Computed values

Formula, Symmetry, Case, Functional, Remark, Result, expt.
BaAlGeH, P3m1, on the lattice of SrAlGeH, DFT (PBEsol), without LO-TO splitting, highest Γ-point phonon frequency 1255 1/cm, "unstrained BaAlGeH (P3m1): highest zone-centre phonon = 1250 cm⁻¹ (powder, infrared and inelastic neutron scattering)"
InGaAl2P4, P-42m, -, DFT (PBE), -, mass per unit volume 3.400 g/cm^3; mean NN distance 2.414 angstrom; a-axis lattice constant 5.622 angstrom; lattice parameter c 5.600 angstrom; average of the 4 shortest interatomic distances from the P site 2.433 angstrom, -